Computed values

With rev-vdW-DF2, we obtain for B20 RuGe (001) (P2_13) (slab thickness = 4.9 Å) an E_vac − EF of 4.9 eV.

With PBE+D3, we obtain for Lu2InAl2As (010) (Amm2) (slab thickness = 6.3 Å) an E_vac − EF of 3.9 eV.

Calculations on CuP2 (001) (P2_1/c) (slab thickness = 3.5 Å) with PBE+D3(BJ) yield an E_vac − EF of 5.0 eV.

Calculations on a film with its surfaces parallel to the (111) planes of PtNi3 (slab thickness of about 8 Å) with GGA-PBEsol yield an E_vac − EF of 5.3 eV.

With GGA-PBE, we obtain for the (001) surface of rock-salt ScSb (Fm-3m) (5.9 Å film) (remark: doubtful) an E_vac − EF of 4.2 eV.

With GGA-PBEsol, we obtain for SrCu2O3 (100) (Pmmn) (slab thickness = 4.0 Å) an E_vac − EF of 4.4 eV.

With LDA, we obtain for RbC8 (10-10) (P6/mmm) (slab thickness = 12.8 Å) an E_vac − EF of 3.3 eV.

With GGA-PBEsol, we obtain for a film with its surfaces parallel to the (001) planes of SnSb (approximately 9 Å thick, with Ge on the outermost Sn sites) an E_vac − EF of 4.6 eV.

With GGA-PBE, we obtain for the (100) surface of Ni2GeSi (Pmn21) (8.4 Å film) an E_vac − EF of 4.7 eV.

Calculations on PtPdZn2 (110) (Pmmm) (slab thickness = 8.7 Å) with GGA-PBEsol yield an E_vac − EF of 5.0 eV.

With GGA-PBE, we obtain for LaNiZn (10-10) (P-62m) (slab thickness = 12.3 Å) an E_vac − EF of 2.1 eV.

Calculations on full-Heusler ZrCo2Sn (110) (slab thickness = 4.4 Å) with r2SCAN+rVV10 (remark: doubtful) yield an E_vac − EF of 3.9 eV.

In the lab, the (110) surface of NiAl (Pm-3m) shows a work function of 4.81 eV (CsCl structure (B2), (110) face, photoemission low-energy cutoff). Calculations on B2 NiAl (110) (slab thickness = 10.1 Å) with GGA-PBEsol yield an E_vac − EF of 4.8 eV.

Calculations on the (110) surface of MoGeSi (I4mm) (7.0 Å film) with revPBE yield an E_vac − EF of 4.2 eV.

Calculations on C54 TiGe2 (010) (Fddd) (slab thickness = 13.0 Å) with PBE+rVV10L yield an E_vac − EF of 4.6 eV.

Experimentally, NbN (phase not stated) has a work function of 3.92 eV. Calculations on WC-type NbN (11-20) (slab thickness = 5.9 Å) with GGA-PBEsol yield an E_vac − EF of 4.1 eV.

Calculations on the (11-20) surface of CoAgCu2 (P-6m2) (7.8 Å film) with GGA-PBEsol yield an E_vac − EF of 4.4 eV.

In experiments on TiSi2 (Fddd), the work function is 4.53 eV (photoemission in ultrahigh vacuum). With GGA-PBE, we obtain for the (001) surface of C49 TiSi2 (Cmcm) (3.6 Å film) an E_vac − EF of 4.1 eV.

Calculations on the (110) surface of SrCu2N2 (P2/m) (10.0 Å film) with GGA-PBEsol yield an E_vac − EF of 3.6 eV.

With GGA-PBEsol, we obtain for GeSb2Te4 (10-11) (R-3m) (slab thickness = 11.0 Å) an E_vac − EF of 4.3 eV.

With PBEsol+D3(BJ), we obtain for the (001) surface of Li3Mg2 (C2/m) (8.9 Å film) an E_vac − EF of 3.2 eV.

With GGA-PBEsol, we obtain for marcasite-type RuAs2 (100) (slab thickness = 13.6 Å) an E_vac − EF of 4.8 eV.

When NiSi (Pnma) is measured, the work function is 4.82 eV. With r²SCAN, we obtain for the (001) surface of MnP-type NiSi (Pnma) (8.4 Å film) an E_vac − EF of 4.6 eV.

Measurements on the (110) surface of AlSb (F-43m) find a work function of 4.86 eV ((110) face). With PBE+D3, we obtain for the (110) surface of AlSb (F-43m) (6.5 Å film) an E_vac − EF of 4.8 eV.

Calculations on PtPdGeSi (010) (P2_1/m) (slab thickness = 7.2 Å) with GGA-PBE yield an E_vac − EF of 4.6 eV.

With GGA-PBE, we obtain for the (11-20) surface of NiCu3 (R-3m) (7.5 Å film) an E_vac − EF of 4.2 eV.

With GGA-PBE, we obtain for Sc4AlN5 (100) (C2/m) (slab thickness = 18.0 Å) an E_vac − EF of 3.2 eV.

Calculations on a film with its surfaces parallel to the (001) planes of Fe4Ni (slab thickness of about 7 Å) with GGA-PBEsol yield an E_vac − EF of 3.9 eV.

With WC, we obtain for the (110) surface of TiTaSi4 (C2/m) (3.4 Å film) an E_vac − EF of 3.7 eV.

Calculations on a substitutional tin impurity at the bismuth site (Sn_Bi) (site 1 of 3) in a sheet of Bi3SbSe3Te3 (sublattice concentration 1/6) with GGA-PBE (remark: doubtful) yield an E_vac − EF of 5.3 eV.

Calculations on PtNiAl2 (100) (P2_1) (slab thickness = 4.7 Å) with GGA-PBEsol yield an E_vac − EF of 4.7 eV.

Calculations on FeCo3 (001) (C2/c) (slab thickness = 4.0 Å) with LDA yield an E_vac − EF of 3.9 eV.